{"compound": "CsPbInBr6", "space_group": "P312", "method": "GGA-PBEsol", "electron effective mass m* [m₀]": 0.95}
{"compound": "Hf2TiSe2Te4", "system": "bismuth dopant on a tellurium site (Bi_Te) (next to 3 Hf) in a sheet, 1 in 12", "method": "WC", "near-Fermi-level density of states (DOS, window half-width ≈ 0.4 eV) [states/eV per atom]": 0.368}
{"compound": "Mg3Ir2PtIn3", "space_group": "P-62m", "method": "GGA-PBEsol", "remark": "without LO-TO splitting", "highest Γ-point phonon frequency [cm^-1]": 318}
{"compound": "Hf2Ti4In3", "space_group": "C2/m", "system": "neutral indium antisite on the titanium site (In_Ti) (next to 2 Hf, 4 In and 6 Ti), 27-atom cell, from the pure elements", "method": "r²SCAN", "defect formation enthalpy ΔH_f [eV]": -0.11}
{"compound": "MnGaGe", "space_group": "P4/nmm", "system": "indium dopant on a germanium site (In_Ge), 1 in 8", "method": "GGA-PBEsol", "substitution energy [eV]": 0.71}
{"compound": "NaTl2AlF6", "space_group": "Fm-3m", "system": "mercury dopant on a thallium site (Hg_Tl), 1 in 8", "method": "DD-RSH-CAM", "calculated occupied-unoccupied gap [eV]": 3.438, "total magnetization of the cell [μ_B]": 1, "largest atomic spin magnetic moment [μ_B]": 0.618}
{"compound": "zincblende manganese mononitride", "system": "cobalt dopant on a manganese site (Co_Mn), 1 in 16", "method": "LDA", "remark": "doubtful: the average over energy may be far from the value at the Fermi level itself, and can even change the other way", "near-Fermi-level density of states (DOS, window half-width ≈ 0.4 eV) [states/eV per atom]": 0.891}
{"compound": "Ti2Pt2Co3Cu", "space_group": "Pm", "method": "PET-OMat-S (machine-learned potential)", "Hill shear modulus [GPa]": 77.29, "VRH-averaged elastic modulus E [GPa]": 202.3, "max. Γ phonon freq. (computed cell) [cm^-1]": 259.2, "mixing enthalpy with respect to P21/m TiPtCu2 and P21/m TiPtCo2 [meV per atom]": 18.74, "ν_VRH": 0.309, "speed of sound (longitudinal, polycrystalline) [km s⁻¹]": 4.945}
{"compound": "CrNiP", "space_group": "Pnma", "method": "HSE", "remark": "not the ground state", "magnetic moment [μ_B/atom]": 1.00, "experimental value": "saturation moment per atom 0.272 μB (polycrystal, 4.2 K, SQUID magnetometry)"}
{"compound": "YFe2Ga2C", "space_group": "P4/mmm", "system": "lanthanum dopant on an yttrium site (La_Y), 1 in 4", "method": "r²SCAN", "a-axis lattice constant [Å]": 3.847, "c lattice constant [Å]": 5.559, "mean dopant–neighbour distance over the 18 closest atoms [Å]": 3.162, "relative change in volume per atom [%]": 1.887}
{"compound": "ZrNb2N3", "space_group": "P-6m2", "system": "oxygen dopant on a nitrogen site (O_N) (site 1 of 3), 1 in 24", "method": "HSEsol", "near-Fermi-level density of states (DOS, window half-width ≈ 0.4 eV) [states/eV per atom]": 0.225}
{"compound": "ScRh3", "space_group": "Pm-3m", "system": "(111) surface, 4.5 Å film", "method": "rVV10", "workfunction [eV]": 4.68}
{"compound": "TaNbV2O6", "space_group": "R3", "system": "titanium dopant on a vanadium site (Ti_V) (site 1 of 2), 1 in 8", "method": "r²SCAN", "remark": "doubtful", "near-Fermi-level density of states (DOS, window half-width ≈ 0.4 eV) [states/eV per atom]": 0.261, "spin polarisation near the Fermi level [%]": -57.70, "total magnetization of the cell [μ_B]": 11, "largest atomic spin magnetic moment [μ_B]": 2.023}
{"compound": "Ti3Pd5", "space_group": "P4/mmm", "system": "tin dopant on a palladium site (Sn_Pd) (next to 2 Pd and 8 Ti), 1 in 20", "method": "r²SCAN", "a-axis lattice constant [Å]": 3.293, "c lattice constant [Å]": 11.48, "mean dopant–neighbour distance over the 10 closest atoms [Å]": 2.856, "relative change in volume per atom [%]": 1.327}
{"compound": "TbIr2B2", "space_group": "Fddd", "method": "MACE-MPA-0 (machine-learned potential)", "formation energy from the elements [eV/atom]": -0.75}
{"compound": "CoCu3Al5", "space_group": "C2", "system": "cadmium dopant on an aluminum site (Cd_Al) (next to 4 Cu), 1 in 20", "method": "HSE", "remark": "doubtful: the cells may be in different spin or electronic states, so their differences needn't come from the stated change", "near-Fermi-level density of states (DOS, window half-width ≈ 0.4 eV) [states/eV per atom]": 0.279, "spin polarisation near the Fermi level [%]": -1.46, "total magnetization of the cell [μ_B]": 7.807, "largest atomic spin magnetic moment [μ_B]": 2.043}
{"compound": "Y4TaN5", "space_group": "I4", "system": "arsenic dopant on a nitrogen site (As_N) (6-fold site), 1 in 20", "method": "MACE-MPA-0 (machine-learned potential)", "substitution energy [eV]": 3.13}
{"compound": "yttrium platinum borocarbide (YPt2B2C)", "space_group": "I4/mmm", "method": "HSE", "near-Fermi-level density of states (DOS, window half-width ≈ 0.4 eV) [states/eV per atom]": 0.258, "Hill shear modulus [GPa]": 94.06, "VRH-averaged elastic modulus E [GPa]": 246.8, "elastic constant C11 [GPa]": 328.1, "elastic constant C12 [GPa]": 184.1, "elastic constant C13 [GPa]": 137.2}
{"compound": "Rh2PtIn", "space_group": "P4/mmm", "method": "HSEsol", "near-Fermi-level density of states (DOS, window half-width ≈ 0.4 eV) [states/eV per atom]": 0.527}
{"compound": "Al7P2As5", "space_group": "I-4m2", "system": "neutral phosphorus self-interstitial (P_i), 70-atom cell, from the pure elements", "method": "HSE", "defect formation enthalpy ΔH_f [eV]": 3.05}
{"compound": "Y2PtSi3", "space_group": "P6/mmm", "system": "zirconium dopant on an yttrium site (Zr_Y) (next to 12 Si), 1 in 8", "method": "HSE", "near-Fermi-level density of states (DOS, window half-width ≈ 0.4 eV) [states/eV per atom]": 0.252}
{"compound": "HfFeGe", "space_group": "P4/nmm", "system": "(001) face, 18.7 Å film", "method": "LDA", "workfunction [eV]": 3.70}
{"compound": "Mn2Zr2CGe2", "space_group": "I4/mmm", "system": "(100) surface, 5.7 Å film", "method": "r²SCAN", "workfunction [eV]": 4.06}
{"compound": "MgSc2Co", "space_group": "P4/mmm", "system": "(110) face, 8.8 Å film", "method": "PET-OMat-S (machine-learned potential)", "γ_surf [J m⁻²]": 1.06}
{"compound": "VSn2", "space_group": "P6_222", "system": "(0001) face, 9.7 Å film", "method": "HSE", "calculated VBM–CBM gap [eV]": 0.00}
{"compound": "CaY8", "space_group": "I4/mmm", "system": "neutral carbon at an interstitial site (C_i), 27-atom cell", "method": "HSE", "near-Fermi-level density of states (DOS, window half-width ≈ 0.4 eV) [states/eV per atom]": 1.357}
{"compound": "Ti2Mo3Si3", "space_group": "Ibam", "method": "r²SCAN", "near-Fermi-level density of states (DOS, window half-width ≈ 0.4 eV) [states/eV per atom]": 0.587}
{"compound": "RhCoAl2", "space_group": "Fm-3m", "system": "(110) face, 4.1 Å film", "method": "WC", "remark": "doubtful: it includes the strain energy of another functional's geometry", "γ_surf [J m⁻²]": 2.28}
{"compound": "Sr5Sn2", "system": "film with its surfaces parallel to the (001) planes, about 8 Å thick, with In for the outermost Sn", "method": "LDA", "near-Fermi-level density of states (DOS, window half-width ≈ 0.2 eV) [states/eV per atom]": 0.885}
{"compound": "Ru3Ir2Co", "space_group": "P-3m1", "method": "GGA-PBEsol", "a-axis lattice constant [Å]": 2.659, "c lattice constant [Å]": 12.91}
{"compound": "CaMgSc2Zn4", "space_group": "R-3m", "method": "r2SCAN+rVV10", "near-Fermi-level density of states (DOS, window half-width ≈ 0.2 eV) [states/eV per atom]": 0.499}
{"compound": "ZrMoGe", "space_group": "Pnma", "method": "GGA-PBEsol", "mean atomic volume [Å^3/atom]": 17.1}